First-principles data

| compound | symmetry | case | theory | remark | result | expt. |
|---|---|---|---|---|---|---|
| hexagonal KCoO2 (potassium cobalt oxide) | P63/mmc | - | r²SCAN+U | - | formation energy -1.36 eV/atom | - |
| monoclinic Zr3TiGe2O12 | C2 | - | DD-r²SCANH with spin-orbit coupling | - | calculated band gap 5.69 eV | - |
| monoclinic Na2SO4 (sodium sulfate) | C2 | - | HSE06 hybrid DFT | without LO-TO splitting | highest zone-center phonon frequency 1160 cm-1 | Na2SO4 (thenardite, Fddd): highest zone-centre phonon = 1154 cm⁻¹ (Raman spectroscopy) |
| hexagonal SrSi2 (strontium disilicide) | P6/mmm | - | DFT (PBE) | - | formation energy -0.32 eV/atom | SrSi2 (I41/amd): formation enthalpy = -120.9 kJ/mol (298 K, Knudsen effusion mass spectrometry and weight loss) |
| Cs2NiSb2 | Cmcm | - | r²SCAN+rVV10 | the magnetic order is undecided | net magnetic moment 0.00 μB/atom | - |
| orthorhombic KBaNbO4 (potassium barium niobium oxide) | Pna21 | - | r2SCAN meta-GGA | - | net magnetic moment 0.00 μB/atom | - |
| hexagonal BaICl (barium chloroiodide) | P-62m | temperature: 300 | Boltzmann equation in PET-MAD, on a structure that the potential relaxed and DFT didn't | - | share of the lattice thermal conductivity that is tunnelling between modes at 300 K by the Boltzmann equation in a learned potential 14 %; share of the heat-carrying phonons' scattering that is by four-phonon collisions at 300 K by the Boltzmann equation in a learned potential 11 %; free path beyond which half of the heat is carried at 300 K by the Boltzmann equation in a learned potential 9.1 nm | - |
| GaOBr | Pmmn | - | r²SCAN+rVV10 | - | density 5.23 g/cm³; energy above competing phases 54 meV/atom; cohesive energy 4.00 eV/atom | - |
| hexagonal LiYPt2As2 (lithium yttrium platinum arsenide) | P63/mmc | - | r2SCAN meta-GGA | - | volume 17.5 Å³/atom | - |
| trigonal CuScS2 (copper scandium sulfide) | P3m1 | - | r²SCAN, of the electrons alone, at long wavelengths | - | refractive index 3.060; birefringence 0.003 | - |
| tetragonal KSi2P3 | P-4m2 | - | DFT-LDA | - | depth of absorption at 30.4 nm by TDDFT 97.2 nm; depth of absorption at 58.4 nm by TDDFT 27.0 nm; reflectance at 30.4 nm by TDDFT 0.34 %; reflectance at 58.4 nm by TDDFT 5.0 %; depth of absorption at 30.4 nm over that at 58.4 nm 3.6 | - |
| rhombohedral Cs2NaAl3F12 (cesium sodium aluminum fluoride) | R-3m | - | r²SCAN+rVV10 | - | lowest optical vibration at Γ 45 cm⁻¹; highest vibration at Γ, with the longitudinal shift 781 cm⁻¹ | - |